As$_{2}$O$_{3}$ (C2)
functional: HSE06+BSE
binding energy of the lowest direct exciton: 0.943 eV
energy of the lowest bright exciton: 4.056 eV
refractive index at 589 nm with excitons: 2.141
observed: As2O3 (Fd-3m): refractive index = 1.748 (powder, at 589 nm, grain immersion)

Cu$_{4}$Al$_{3}$GaSe$_{2}$Te$_{6}$ (P1)
functional: DFT (r2SCAN)
remark: doubtful: the gap is so narrow that the bands may be inverted
mean electron mass: 0.13 electron masses

InGaNAs(11$\bar{2}$0) surface (R3m), 9.3 Å slab
functional: hybrid DFT (HSE06)
calculated smallest direct gap: 0.444 eV

MgCd$_{5}$HgTe$_{7}$ (P1), substitutional arsenic impurity at the tellurium site (As$_{Te}$) (site 5 of 7), 1 of 14 replaced
functional: DFT (LDA)
remark: doubtful: it includes the strain energy of another functional's geometry
substitution energy: 1.37 eV

Hf$_{3}$Ti$_{2}$S$_{5}$Se$_{5}$ (Cm)
functional: HSE06+D3(BJ)
remark: doubtful: it includes the strain energy of another functional's geometry
energy of formation: -1.56 eV per atom

ZrPd$_{2}$Sb (P6$_{3}$/mmc), substitutional gallium impurity at the antimony site (Ga$_{Sb}$), 1 of 8 replaced
functional: MACE-MPA-0 (machine-learned potential)
substitution energy: -0.31 eV

LaTl2BiSe4 (P2/m)
functional: DFT (r2SCAN)
bulk modulus: 39 GPa

Ti2CF2, neutral C vacancy in a sheet, 45-atom cell
functional: hybrid DFT (HSE06)
density of states within about 0.4 eV of the Fermi level: 0.313 states/eV per atom

ZrNi$_{2}$Si$_{2}$ (I4/mmm), substitutional arsenic impurity at the nickel site (As$_{Ni}$), 1 of 10 replaced
functional: DFT (PBEsol)
density of states within about 0.4 eV of the Fermi level: 0.454 states/eV per atom

In$_{3}$Al$_{2}$As$_{4}$Sb(010) surface (Imm2), 4.3 Å slab
functional: HSEsol+SOC
electron affinity: 3.49 eV

Y$_{2}$Sc$_{2}$GaN$_{5}$ (R$\bar{3}$m), neutral scandium interstitial (Sc$_{i}$), 30-atom supercell
functional: TM
calculated widest gap near the Fermi level: 0.469 eV
calculated gap between filled and empty levels: 0.000 eV

NbSe$_{2}$Cl$_{2}$ (P$\bar{1}$), free-standing 2D crystal, 2 monolayers
functional: SevenNet-l3i5+D3(BJ) (machine-learned potential)
cleavage energy: 0.30 J/m²

Cs$_{3}$RbAu$_{4}$O$_{4}$ (Imm2)
functional: hybrid DFT (HSE06)
volume: 26.9 Å³ per atom

La$_{2}$PdGe$_{2}$ (C2/m)
functional: DFT (PBEsol)
density of states within about 0.4 eV of the Fermi level: 0.668 states/eV per atom

Co$_{3}$Pt$_{3}$Ni$_{2}$(010) surface (Immm), 9.3 Å slab
functional: DFT (r2SCAN)
density of states within about 0.2 eV of the Fermi level: 0.823 states/eV per atom
spin polarisation near the Fermi level: -74.15 %
largest spin moment on one atom: 2.226 μB

BaSi$_{7}$P$_{10}$ (P1), substitutional tellurium impurity at the phosphorus site (Te$_{P}$) (site 3 of 10), 1 of 20 replaced
functional: DFT (LDA)
remark: doubtful: it includes the strain energy of another functional's geometry
substitution energy: 1.14 eV

Sc4In2AlN7 (C2/m), Pb substituting for Sc (site 2 of 2), 1 in 8
functional: DFT (r2SCAN)
lattice constant a: 14.02 Å
lattice constant b: 3.202 Å
lattice constant c: 7.837 Å
mean distance from the doped site to its 6 nearest neighbours: 2.393 Å
change in volume per atom: 3.068 %

MgSc$_{2}$SnO$_{6}$(10$\bar{1}$0) surface (P$\bar{3}$m1), 5.8 Å slab
functional: DFT (LDA)
calculated band gap: 1.58 eV

TiNiAl2 (Cmcm)
functional: DFT (PBEsol)
lowest optical phonon at the zone centre (negative if imaginary): 158.8 cm⁻¹

SiO2 (C2/c), Cu substituting for Si (site 1 of 2), 1 in 12
functional: hybrid DFT (HSE06)
lattice constant a: 13.98 Å
lattice constant b: 5.065 Å
lattice constant c: 8.864 Å
mean distance from the doped site to its 4 nearest neighbours: 1.792 Å
change in volume per atom: 1.883 %

LiNbO3-type ZnTiO3 (R3c), In substituting for Ti, 1 in 14
functional: hybrid DFT (HSE06)
calculated gap between filled and empty levels: 0.000 eV

Mo$_{2}$Rh$_{2}$Pt$_{5}$ (C2/m)
functional: DFT (PBEsol)
bulk modulus: 298 GPa

La$_{2}$ZnO$_{4}$ (C2/m), substitutional sulfur impurity at the oxygen site (S$_{O}$) (site 4 of 4), 4.17% S substitution
functional: hybrid DFT (HSE06)
lattice constant a: 14.11 Å
lattice constant b: 3.823 Å
lattice constant c: 9.997 Å
mean distance from the doped site to its nearest neighbour: 2.225 Å
change in volume per atom: 1.601 %

MgCd$_{4}$Te$_{5}$ (R3m), substitutional antimony impurity at the tellurium site (Sb$_{Te}$) (site 4 of 5), 1 of 20 replaced
functional: hybrid DFT (HSE06)
remark: doubtful: a missing or small moment may come from starting with too little spin, or none
net spin moment of the cell: 0.000 μB
largest spin moment on one atom: 0.000 μB